Simulation summary

Mo2CdC (P63/mmc) by r2SCAN => mean atomic volume 14.5 Å³ per atom
behierite (tantalum borate) by HSE06 => calculated bandgap energy 5.25 eV
Zr2RhCu (P21/m) by r2SCAN => spectral bandwidth of optical hyperbolicity 0.00 eV, chroma in the L*a*b* color space 5, CIELAB L* 77, CIELAB red–green component 1, b* value 4, minimum plasma energy over polarizations 2.86 eV
CaCeV2O8 (I-4m2) by Boltzmann equation in the hybrid HSE06 => coherence (tunnelling) conductivity normalised to total κL at 300 K (HSE06 + BTE) 7.97 %, κL anisotropy (max/min) at 300 K from the HSE06 phonon BTE 1.46, phonon thermal conductivity κph in the direction where it is lowest, from the Boltzmann equation with HSE06 at 300 K 4.34 W m-1 K-1, phonon ⟨Γ/ω⟩ at 300 K (HSE06, BTE) 2.41 %, HSE06 lattice thermal conductivity κ_lat at 300 K, averaged over x, y and z 5 W m-1 K-1
In2AlP3 (I-4m2) by HSE06 => calculated smallest valence-to-conduction band separation at the same k-point 2.16 eV
CaGe4O9 (C2) by r2SCAN => high-frequency dielectric constant ε∞ (r2SCAN) 3.27
Zn3MnSe4 (P-43m) by Boltzmann equation in r2SCAN (remark: without scattering by spins) => lattice thermal conductivity anisotropy ratio κ_max/κ_min at 300 K (BTE, r2SCAN) 1.00, lowest directional κL at 300 K (r2SCAN, phonon BTE) 12.67 W m-1 K-1, Tr(κL)/3 at 300 K from DFT (r2SCAN) and the Boltzmann transport equation 12.67 W m-1 K-1, isotropically averaged lattice contribution to the thermal conductivity for a crystallite size of 20 nm at 300 K (DFT, r2SCAN) 3.13 W m-1 K-1
orpiment (arsenic trisulfide) (P21/c) by r2SCAN+rVV10 => E_f -0.17 eV per atom [observed: formation enthalpy -91.61 kJ/mol (298 K, fluorine bomb calorimetry)]